Computed values

Compound	Space group	System	Functional	Remark	Calculated energy gap [eV]	measured
Hg<sub>3</sub>SeTe<sub>2</sub>	Imm2, No. 44	-	TPSS	-	0.00	-
tin silicide (Sn<sub>3</sub>Si<sub>7</sub>)	R3m, No. 160	+0.75% biaxial strain in the (0001) plane	DFT (LDA)	doubtful: so small a gap may close between the k-points	0.02	-
GeSSe	P3m1, No. 156	-1.6% biaxial strain in the (0001) plane	PBE+D3(BJ)	-	0.00	-
Sn<sub>3</sub>S<sub>5</sub>Se	P3m1, No. 156	-	HSE06@PBE	-	1.44	-
AgBP<sub>2</sub>S<sub>6</sub>	-	2D sheet, -0.75% biaxial strain in its plane	DFT-PBEsol	-	1.20	-
3C-aluminum nitride	-	-	HSE06@PBE	-	4.61	band gap = 5.34 eV (zinc blende, indirect)
AuAg2Sb2	P-3m1	at 2 GPa	revPBE+D3(BJ)	-	0.00	-
YNbO4	P21	-2.4% biaxial strain in the (100) plane, other dimensions held	DFT-PBE	-	2.47	unstrained YNbO4 (monoclinic fergusonite, C2/c): band gap = 4.55 eV (powder, UV-vis diffuse reflectance)
SnSi<sub>2</sub>O<sub>6</sub>	C2, No. 5	-2.4% biaxial strain in the (001) plane	HSE06@PBE	-	5.10	-
AuBi<sub>4</sub> intermetallic	Ccce, No. 68	-	revPBE	-	0.00	-
MgZn7O8	Pm	-1.5% uniaxial strain along [001]	DFT-HSE06	-	2.67	-
gold copper tin antimonide (AuCuSnSb)	P3m1, No. 156	on the lattice of AuCuSnBi	DFT-PBE	-	0.00	-